Calculated properties

Calculations on monoclinic Cs1 Na1 O6 V2 [C2/c, no. 15] with r²SCAN yield a modulus of rigidity of 12 GPa and a Young's modulus E of 33 GPa. Measurements on MnS (F-43m) find a volume of 21.95 Å³/atom (diffraction). With r2SCAN+rVV10, we obtain for MnS [P-3m1] an average volume per atom of 20 Å3/atom. Calculations on rhombohedral Fe1 Ni1 O3 [R3, no. 146] with r²SCAN yield a formation energy per atom of -1.3 eV/atom. Calculations on rhombohedral Al1 Cu1 La2 O6 [R-3, no. 148] with HSE yield a calculated smallest direct band-gap energy E_g,dir of 2.52 eV, a density ρ of 6.88 g cm⁻³ and a decomposition energy ΔE_d (compound minus competing phases) of 70 meV per atom. Experimentally, K2Cd3Te4 (orthorhombic) has a density of 4.93 g/cm³ (193 K, X-ray density). Calculations on K2Cd3Te4 [P42/mcm] with r2SCAN+rVV10 yield a density ρ of 4.97 g cm⁻³ and a cohesive energy of 2.53 eV/atom. With r²SCAN, we obtain for orthorhombic Al1 Ce3 Ga1 Si4 [Amm2, no. 38] a density ρ of 5.45 g cm⁻³, a decomposition energy ΔE_d (compound minus competing phases) of 3 meV per atom, a cohesive energy of 4.82 eV/atom and a total density of states (TDOS) at E_F of 0.47 per eV per atom. With r2SCAN+D4, we obtain for monoclinic Cl5 O1 P1 S1 [P2_1/m, no. 11] a net magnetic moment μ of 0.0 Bohr magnetons per atom. Calculations on trigonal Mg(BrO3)2 (magnesium bromate) [P-3, no. 147] with HSE yield a calculated smallest direct band-gap energy E_g,dir of 5.80 eV.